DFT results

BaAgAmSe3 [Cmcm] by r²SCAN+rVV10 => band centre from the Fermi level (filled shells, Am 5f) -0.76 eV, electrons per atom (filled shells, Se 4p) 4.8, band centre from the Fermi level (filled shells, Se 4p) -2.43 eV
Hf5Mg [P-62m] by r²SCAN => unscreened plasma energy of free electrons 2.36 eV, least unscreened plasma energy over polarisations 2.11 eV, lowest plasmon 15.19 eV, plasmonic quality −ε1/ε2 at 633 nm 0.04, sunlight absorbed by an opaque piece 42 %, daylight through a 10 nm film 22 %
K3NaMo2O8 [C2/c] by r²SCAN => electrons per atom (filled shells, K 3p) 6.0, band centre from the valence band top (filled shells, K 3p) -10.91 eV, electrons per atom (filled shells, Mo 4d) 3.5, band centre from the valence band top (filled shells, Mo 4d) -3.04 eV, electrons per atom (filled shells, O 2p) 4.9, band centre from the valence band top (filled shells, O 2p) -1.32 eV
fluorite-type SrCl2 [Fm-3m] by HSE06 => calculated least direct gap 6.82 eV, calculated band gap with spin-orbit coupling 6.67 eV; vs experimental value: band gap 7.5 eV (Cl K and L2)
NdNi5Sn [P63/mmc] by r²SCAN => net moment without 4f moments 0.00 μB per formula unit
AuPd [C2/m] by r²SCAN => calculated band gap 0.0 eV
BiNO4 [Pcca] by r²SCAN+rVV10 => elastic constant (C44) 25.5 GPa, elastic constant (C55) 29.9 GPa, elastic constant (C66) 40.2 GPa
LaRhGa2Al4 [P4/mmm] by r²SCAN => bulk modulus 99 GPa
Ba2O4Sc [I4/mmm] by r²SCAN => shear modulus 45.1 GPa, Young's modulus 117 GPa, Poisson ratio 0.30, density 5.48 g/cm³, hydrostatic bulk modulus 96.0 GPa, universal anisotropy index 0.41
Y2InGa2 [P4/mbm] by r²SCAN => interband ε2 (0.5 eV) 33, interband ε2 (0.75 eV) 29, interband ε2 (1 eV) 36, interband ε2 (1.25 eV) 28, interband ε2 (1.5 eV) 21, interband ε2 (2 eV) 19
AuLaSn [P63mc] by r²SCAN => nearest neighbours (Au–Sn) 2.81 Å, nearest neighbours (La–Au) 3.20 Å
ScYZn [P63/mmc] by r²SCAN => absorption of a small sphere in water (400 to 700 nm) 19 μm²/μm³, absorption of a small sphere in water (700 to 1350 nm) 6.4 μm²/μm³
As3CoMn3Ru2 [Amm2] by r²SCAN => resistivity times mean free path along worst axis 37.6 ×10⁻¹⁶ Ω m², spin polarisation of current -35 %
ZnTa2O6 [Pbcn] by r²SCAN => mean electron effective mass 2.20 m_e
Al2Au4MgSc [R-3m] by r²SCAN => colour CIELAB (L*) 84, colour CIELAB (a*) 3, colour CIELAB (b*) 4, colour CIELAB (C*) 4
HfV2 [I4122] by r²SCAN => largest spin moment within a sphere 1.07 μB, best other order less best altermagnet -1.3 meV per magnetic atom